First-principles data

According to HSE06+D3, TaCl$_{4}$ (C2/m, No. 12) has an E$_{form}$ of -1.48 eV per atom. In the lab, TaCl4 (C2/m) shows a formation enthalpy of -705 kJ/mol (monoclinic, 298 K).

According to r2SCAN, corrected for spin-orbit coupling, Ba$_{4}$Ga$_{4}$SnSe$_{12}$ (P$\bar{4}$2$_{1}$c, No. 114) has an E$_{form}$ of -1.39 eV per atom.

At the BEEF-vdW, with its ensemble's spread level, LaAl (Cmcm, No. 63) shows an E$_{form}$ of -0.42 eV per atom.

According to SCAN, CsCl-type ScIr has an E$_{form}$ of -1.23 eV per atom. Measurements on it find a formation enthalpy of -180 kJ/mol (give or take 0.031, by direct synthesis calorimetry).

At the rev-vdW-DF2 level, Ba$_{3}$Tb$_{2}$P$_{4}$S$_{16}$ (Pbcn, No. 60) shows an E$_{form}$ of -1.25 eV per atom.

According to rev-vdW-DF2, HgCdSBr (Cmmm, No. 65) has an E$_{form}$ of -0.27 eV per atom.

According to LAK, ZrB12 (Fm-3m) has an E$_{form}$ of -0.23 eV per atom.

At the DFT-PBE level, tetragonal Cd$_{3}$P$_{2}$ shows an E$_{form}$ of -0.08 eV per atom. As measured, Cd3P2 (P42/nmc) has a formation enthalpy of -113 kJ/mol (298 K).

At the r2SCAN+D3 level, K$_{3}$B$_{6}$O$_{10}$Br (R3m, No. 160) shows an E$_{form}$ of -2.56 eV per atom.

According to hybrid DFT (HSE06), tetragonal scheelite BiVO4 (I41/a) has an E$_{form}$ of -1.95 eV per atom.

At the revTPSS level, In$_{4}$(P$_{2}$S$_{6}$)$_{3}$ (P2$_{1}$/c, No. 14) (remark: it relaxed far from the starting structure) shows an E$_{form}$ of -0.40 eV per atom.

At the r2SCAN+D3 level, NiB (Cmcm) shows an E$_{form}$ of -0.26 eV per atom. Experiment gives NiB (Cmcm) a formation enthalpy of -46.4 kJ/mol (orthorhombic, 298 K).

According to optB88-vdW, T′-phase Nd$_{2}$CuO$_{4}$ has an E$_{form}$ of -2.83 eV per atom.

According to LAK, L12 FePd$_{3}$ has an E$_{form}$ of -0.12 eV per atom. As measured, it has a formation enthalpy of -63.99 kJ/mol (high-temperature direct synthesis calorimetry).

At the LAK level, perovskite KCoF3 (Pm-3m) shows an E$_{form}$ of -2.82 eV per atom.

According to r2SCANh, Hf$_{3}$Ge$_{2}$ (P4/mbm, No. 127) has an E$_{form}$ of -0.79 eV per atom.

According to revPBE, YBCO (Ba2YCu3O7) has an E$_{form}$ of -1.67 eV per atom. Experimentally, Ba2YCu3O7 (Pmmm) has a formation enthalpy of -2660 kJ/mol (solution calorimetry).

At the HSEsol level, Ba$_{5}$(BO$_{3}$)$_{3}$F (Pnma, No. 62) shows an E$_{form}$ of -3.07 eV per atom.

At the HSEsol level, tetragonal TlS (I4/mcm) shows an E$_{form}$ of -0.26 eV per atom. Measurements on it find a formation enthalpy of -52.72 kJ/mol (298 K).

At the HSEsol level, cubic perovskite CsSnCl$_{3}$ shows an E$_{form}$ of -1.52 eV per atom.

According to PBE+U, Mn3Ta2O8 (I41/a) has an E$_{form}$ of -2.70 eV per atom.

According to vdW-DF2, KInSe2 (C2/c) (remark: it relaxed far from the starting structure) has an E$_{form}$ of -0.95 eV per atom.

According to optB86b-vdW, BeI2 (I41/acd) has an E$_{form}$ of -0.57 eV per atom. Measurements on BeI2 (phase not stated) find a formation enthalpy of -192.5 kJ/mol, or -0.665 eV/atom (298.15 K).

According to rVV10, α-Bi$_{2}$O$_{3}$ has an E$_{form}$ of -1.37 eV per atom. In experiments on it, the formation enthalpy is -570.7 kJ/mol (298 K).